Formula, Space group, Case, experiment, Theory, Remark, Result
stannite CuZn2GaSe4, -, -, -, "PBEsol, with HSE06's band energies", -, "weighted electron mobility, the mobility times the density-of-states mass to the power 3/2 56 cm²/(V s); weighted hole mobility, the mobility times the density-of-states mass to the power 3/2 61 cm²/(V s); hole mobility in the basal plane, where the crystal is tetragonal, trigonal or hexagonal 80 cm²/(V s); electron mobility along c, where the crystal is tetragonal, trigonal or hexagonal 1200 cm²/(V s); ambipolar mobility 171 cm²/(V s)"
ZrTi2N2, P-3m1, (01-12) surface, -, DFT-r2SCAN, -, work function 2.97 eV
tetragonal AgZn2AlTe4, #121, -, -, "MPB, on r2SCAN+rVV10 with the gap of HSE06", -, shortest wavelength at which a waveguide's dispersion is anomalous 799 nm
tetragonal LaPd2Al2, #129, -, -, DFT-r2SCAN, -, mean ε2 of the transitions between bands from 800 to 2500 nm 40.3; mean absorption of a small sphere in water from 700 to 1350 nm 4.9 μm² per μm³; mean absorption of a small sphere in water from 400 to 700 nm 31.5 μm² per μm³
Zr3CuO, Cmcm, -, -, linear response in r2SCAN, -, electron-phonon coupling λ 0.73
stannite-type CuZn2InSe4, -, -, -, r2SCAN's bands fitted to HSE06's (with spin-orbit coupling), -, "band gap of the bands used, in HSE06 with spin-orbit coupling 1.52 eV"
orthorhombic ZrBi, #63, -, -, "r2SCAN, with independent particles", -, film's extinction coefficient k at 365 nm 2.57; film's refractive index n at 365 nm 3.18
chalcopyrite AgAlS2, -, -, "band gap 3.13 eV (single crystal, room-temperature gap)", DFT-HSE06, -, calculated band gap 3.14 eV
CuAuIn2Te2Se2, C2, -, -, r2SCAN+rVV10, -, density 6.61 g/cm³; energy above competing phases 69 meV/atom; cohesive energy 3.30 eV/atom
orthorhombic CuNiMnO4, #74, temperature: 300, -, "Boltzmann equation in PET-OMat, on a structure that the potential relaxed and DFT didn't", without scattering by spins, mean lattice thermal conductivity at 300 K by the Boltzmann equation in a learned potential 6.54 W/(m K); lattice thermal conductivity in its best direction at 300 K by the Boltzmann equation in a learned potential 7.56 W/(m K); lattice thermal conductivity in its worst direction at 300 K by the Boltzmann equation in a learned potential 5.52 W/(m K); ratio of the best direction's lattice thermal conductivity to the worst's at 300 K by the Boltzmann equation in a learned potential 1.37; mean lattice thermal conductivity with one isotope of each element at 300 K by the Boltzmann equation in a learned potential 6.59 W/(m K); lattice thermal conductivity along a at 300 K by the Boltzmann equation in a learned potential 5.52 W/(m K)
orthorhombic InVO4, #63, -, bulk modulus 69 GPa (CrVO4-type), r2SCAN+rVV10, -, bulk modulus 88 GPa
Hf4IrTl, P4/mmm, -, -, vdW-DF-cx, -, magnetic moment 0.00 μB per atom
rhombohedral CsTe2O6, #166, -, -, Boltzmann equation in r2SCAN, -, "share of the lattice thermal conductivity that is tunnelling between modes at 300 K by the Boltzmann equation in r2SCAN 15.02 %; ratio of the best direction's lattice thermal conductivity to the worst's at 300 K by the Boltzmann equation in r2SCAN 1.07; lattice thermal conductivity in its worst direction at 300 K by the Boltzmann equation in r2SCAN 2.43 W/(m K); mean width of the phonons, as a share of their frequency, at 300 K by the Boltzmann equation in r2SCAN 2.48 %; mean lattice thermal conductivity in r2SCAN at 300 K 2.55 W/(m K)"
tetragonal ordered Mg0.25Zn0.75Te, #121, -, "Mg0.25Zn0.75Te (alloy, F-43m): band gap 2.4 eV (UV-vis-NIR transmittance)", an optimally tuned hybrid with spin-orbit coupling, -, calculated band gap 2.60 eV
B2 ScPt, Pm-3m, -, formation enthalpy -209.6 kJ/mol, DFT-r2SCAN, -, formation energy -1.32 eV per atom
tetragonal BaTiO3, P4mm, -, -, DD-r2SCANH with spin-orbit coupling, -, excess of the least direct gap over the band gap by DD-r2SCANH 0.47 eV